Simulation summary

GGA-PBEsol gives AgAlTe2 (P-4m2) a V/N of 29.9 Å^3/atom. In experiments on AgAlTe2 (I-42d), the volume is 29.31 Å³/atom (diffraction).
PBEsol+SOC predicts that NbNi2Cu (P4/mmm, tetragonal) (using the NbIr2Cu cell parameters) has a calculated VBM–CBM gap of 0.00 eV.
SevenNet-0 (machine-learned potential) gives YAl2GaN4 (Pm, monoclinic) a lowest ω_opt(Γ) (< 0 if imaginary) of 120.1 cm^-1.
r²SCAN gives Sc2CuPd (Fm-3m, cubic) a ρ(300 K) of 16.5 uOhm cm.
N12 predicts that cadmium metatantalate (CdTa2O6) (Imm2, orthorhombic) has a hole conductivity effective mass (directional harmonic mean) of 2.052 m_0.
GGA-PBEsol gives Cu2Al3 (P-3m1, trigonal) a phonon contribution to the basal-plane electrical resistivity at 300 K of 6.802 uOhm cm, a 300 K lattice-scattering resistivity along c of 8.541 uOhm cm, a λep of 0.242 and a conduction-electron mean free path at 300 K of 19.45 nm.
PET-OMAD-S (machine-learned potential) predicts that LuPt2Al3 (P6/mmm, hexagonal) has a Hill-averaged shear modulus GH of 61.38 GPa, a Young's modulus E in the Hill approximation of 159.1 GPa, a C11 of 186.5 GPa, a C12 of 83.83 GPa, a C13 of 89.80 GPa and a C33 of 295.4 GPa.
GGA-PBEsol predicts that Y2WN4 (Fddd, orthorhombic) (using the La2WN4 cell parameters) (remark: doubtful) has an average electronic part of the relative permittivity of 6.728 and a long-wavelength refractive index n∞ averaged over polarisation directions of 2.594.